DFT results

WC gives the (001) surface of B20 PtAl (P213) (9.8 Å film) a density of states within about 0.2 eV of the Fermi level of 0.327 states/eV per atom.

LDA gives the (112̄0) surface plane of rhombohedral Ge₂SiC (R3m, No. 160) (5.3 Å thick layer) (remark: doubtful) a density of states within about 0.2 eV of the Fermi level of 0.147 states/eV per atom.

optB88-vdW predicts that the (001) surface of tetragonal WSi2 (I4/mmm) (3.9 Å film) has a density of states within about 0.2 eV of the Fermi level of 1.085 states/eV per atom.

LDA predicts that monoclinic Fe₂P₂S₃Se₃ (Cm, No. 8) has a density of states within about 0.2 eV of the Fermi level of 0.699 states/eV per atom, a spin polarisation near the Fermi level of -50.75 % and a largest spin moment on one atom of 3.139 μB.

PBE+D3(BJ) predicts that Janus PtSSe (P3m1, No. 156) (remark: doubtful) has a density of states within about 0.2 eV of the Fermi level of 0.162 states/eV per atom.

PBEsol gives the (100) surface plane of monoclinic Ti₄MoN₅ (C2/m, No. 12) (4.3 Å thick layer) a density of states within about 0.2 eV of the Fermi level of 0.671 states/eV per atom.

PBEsol predicts that the (001) surface of Ti3CN2 (Immm) (4.5 Å film) has a density of states within about 0.2 eV of the Fermi level of 0.323 states/eV per atom.

r2SCAN predicts that tetragonal CaCo₂P₂ (I4/mmm, No. 139) has a density of states within about 0.2 eV of the Fermi level of 0.452 states/eV per atom, a spin polarisation near the Fermi level of 22.40 % and a largest spin moment on one atom of 0.681 μB. In experiments on CaCo2P2 (I4/mmm), the ordered moment is 0.35 μB (single crystal, for Co, 4.2 K, zero-field 59Co NMR).

PBE predicts that the (10-10) surface of δ′-NbN (P63/mmc) (5.2 Å film) has a density of states within about 0.2 eV of the Fermi level of 0.782 states/eV per atom.

PBE predicts that B2 NiMn has a density of states within about 0.2 eV of the Fermi level of 0.777 states/eV per atom, a spin polarisation near the Fermi level of -66.76 % and a largest spin moment on one atom of 3.349 μB.

PBEsol gives the (100) surface plane of orthorhombic TiSe (Pnma, No. 62) (6.4 Å thick layer) (remark: doubtful: the cells may differ in a second way, such as a distortion that only some of them made, so their differences needn't come from the stated change) a density of states within about 0.2 eV of the Fermi level of 0.911 states/eV per atom.

PBE gives the (110) surface plane of bcc Au (11.5 Å thick layer) a density of states within about 0.2 eV of the Fermi level of 0.307 states/eV per atom.

r2SCAN gives a film with its surfaces parallel to the (110) planes of PdHg (slab thickness of about 11 Å) a density of states within about 0.2 eV of the Fermi level of 0.326 states/eV per atom.

PBE predicts that the (101̄0) surface plane of nickeline (NiAs) (P6₃/mmc, No. 194) (9.5 Å thick layer) has a density of states within about 0.2 eV of the Fermi level of 0.698 states/eV per atom.

r2SCAN gives the (001) surface of Li (Fm-3m) (12.9 Å film) a density of states within about 0.2 eV of the Fermi level of 0.456 states/eV per atom.

PBEsol predicts that the (110) surface plane of B1 InN (16.5 Å thick layer) has a density of states within about 0.2 eV of the Fermi level of 0.111 states/eV per atom.